Na3Cu(CO3)(PO4) (P21/m): theory against experiment

Volume. In the lab it is 11.52 Å³/atom (300 K, diffraction). Calculations give 11.43 Å³/atom with r2SCAN+U and 11.44 Å³/atom with DFT-r2SCAN.